When rhodochrosite (manganese(II) carbonate) (R$\bar{3}$c, #167) is calculated with rVV10, the average volume per atom is 10.4 Å³/atom. When it is measured, the volume is 10.32 Å³/atom (diffraction).

When Tb$_4$GaSbS$_9$ (Aea2, #41) is calculated with optB86b-vdW, the average volume per atom is 21.7 Å³/atom. As measured, it has a volume of 21.94 Å³/atom (293 K, diffraction).

When rutile-type iridium dioxide is calculated with PET-OMATPES (a learned potential that was trained on r2SCAN), at its own relaxed structure and not DFT's, the average volume per atom is 10.8 Å³/atom. In experiments on IrO2 (P42/mnm), the volume is 10.68 Å³/atom (diffraction).

We ran PBE+D3 on ruthenium metal and found that its average volume per atom is 13.4 Å³/atom. As measured, it has a volume of 13.57 Å³/atom (diffraction).

When fluorite-type praseodymium dihydride is calculated with r2SCAN+rVV10, the average volume per atom is 14.2 Å³/atom. Experimentally, PrH2 (Fm-3m) has a volume of 13.99 Å³/atom (diffraction).

When Ta$_5$Ge$_3$ (I4/mcm, #140) is calculated with B3LYP, the average volume per atom is 17.0 Å³/atom.

We ran vdW-DF-cx on cerium monosilicide (Pnma, #62) and found that its average volume per atom is 22.7 Å³/atom. In the lab, it shows a volume of 24.42 Å³/atom (diffraction).

We ran PBE on Sb5O7I (P21/c) and found that its average volume per atom is 21.3 Å³/atom. Experiment gives it a volume of 19.20 Å³/atom (diffraction).

When spinel CdSc$_2$S$_4$ is calculated with HSE06, the average volume per atom is 22.4 Å³/atom.

When marcasite-type ruthenium diarsenide (Pnnm, #58) is calculated with r2SCAN-L, the average volume per atom is 17.2 Å³/atom. Experiment gives it a volume of 16.61 Å³/atom (diffraction).

When orthorhombic platinum monosilicide is calculated with LDA, the average volume per atom is 14.7 Å³/atom. In the lab, it shows a volume of 14.79 Å³/atom (diffraction).

When beta-yttrium trifluoride is calculated with MS2, the average volume per atom is 12.0 Å³/atom. Measurements on YF3 (Pnma) find a volume of 11.96 Å³/atom (diffraction).

When PbFCl-type strontium fluoride chloride is calculated with PBE, the average volume per atom is 20.4 Å³/atom. Measurements on SrClF (P4/nmm) find a volume of 19.74 Å³/atom (diffraction).

When niobium(V) bromide (P$\bar{1}$, #2) is calculated with BEEF-vdW, the average volume per atom is 36.7 Å³/atom. As measured, it has a volume of 30.28 Å³/atom (215 K, diffraction).

When YAg2 (I4/mmm) is calculated with r2SCAN+D4, the average volume per atom is 21.0 Å³/atom.

We ran r2SCAN on L21 Ru$_2$VGe and found that its average volume per atom is 13.4 Å³/atom.

When ferrous bromide (P$\bar{3}$m1, #164) is calculated with revPBE+D3 (remark: D3 may have made this false), the average volume per atom is 23.8 Å³/atom. Experimentally, FeBr2 (P-3m1) has a volume of 25.63 Å³/atom (293 K, diffraction).

We ran HSE06+D3 on hexagonal lanthanum oxysulphide (P$\bar{3}$m1, #164) and found that its average volume per atom is 19.0 Å³/atom. Experiment gives La2O2S (P-3m1) a volume of 19.70 Å³/atom (diffraction).

We ran PET-OMATPES (a learned potential that was trained on r2SCAN), at its own relaxed structure and not DFT's on FeB-type YNi and found that its average volume per atom is 20.1 Å³/atom. Experiment gives YNi (Pnma) a volume of 20.34 Å³/atom (diffraction).

When åkermanite (dicalcium magnesium disilicate) is calculated with rVV10, the average volume per atom is 13.0 Å³/atom. In the lab, it shows a volume of 12.81 Å³/atom (297 K, diffraction).

We ran PET-OMATPES (a learned potential that was trained on r2SCAN), at its own relaxed structure and not DFT's on C15 ScIr$_2$ (Fd$\bar{3}$m, #227) and found that its average volume per atom is 16.7 Å³/atom. In the lab, it shows a volume of 16.53 Å³/atom (diffraction).

We ran optB86b-vdW on La$_3$CuO$_2$S$_3$ (Pnma, #62) and found that its average volume per atom is 18.9 Å³/atom. As measured, it has a volume of 19.20 Å³/atom (diffraction).

We ran vdW-DF3-opt2 on PbCu$_2$O$_2$ (C2/c, #15) and found that its average volume per atom is 15.2 Å³/atom. In the lab, it shows a volume of 15.08 Å³/atom (diffraction).

We ran BLYP on BaCuTeF (P4/nmm, #129) and found that its average volume per atom is 25.1 Å³/atom.

When La2S3 (Pnma) is calculated with HSEsol, the average volume per atom is 24.3 Å³/atom. As measured, it has a volume of 25.78 Å³/atom (diffraction).

We ran r2SCANh on Ba3Zr2S7 (P42/mnm) and found that its average volume per atom is 26.8 Å³/atom. As measured, Ba3Zr2S7 (P42/mnm) has a volume of 26.32 Å³/atom (153 K, diffraction).

We ran BEEF-vdW on caesium antimony iodide (P$\bar{3}$m1, #164) and found that its average volume per atom is 51.2 Å³/atom. As measured, it has a volume of 45.73 Å³/atom (diffraction).

When K$_2$AgVS$_4$ (Fddd, #70) is calculated with r2SCAN0, the average volume per atom is 26.4 Å³/atom. When it is measured, the volume is 26.18 Å³/atom (diffraction).

We ran revTPSS on ZnAs2 (P21/c) and found that its average volume per atom is 23.3 Å³/atom. In experiments on ZnAs2 (P21/c), the volume is 23.29 Å³/atom (diffraction).

When indium(III) phosphide is calculated with HSE06+D3, the average volume per atom is 24.8 Å³/atom. In experiments on InP (F-43m), the volume is 25.41 Å³/atom (diffraction).

We ran revPBE+D3 on CsYHgSe3 (Cmcm) and found that its average volume per atom is 30.6 Å³/atom. Experimentally, it has a volume of 30.65 Å³/atom (153 K, diffraction).

When lithium metaaluminate (P4$_1$2$_1$2, #92) is calculated with HSE06+D3, the average volume per atom is 10.1 Å³/atom. As measured, LiAlO2 (P41212) has a volume of 10.52 Å³/atom (diffraction).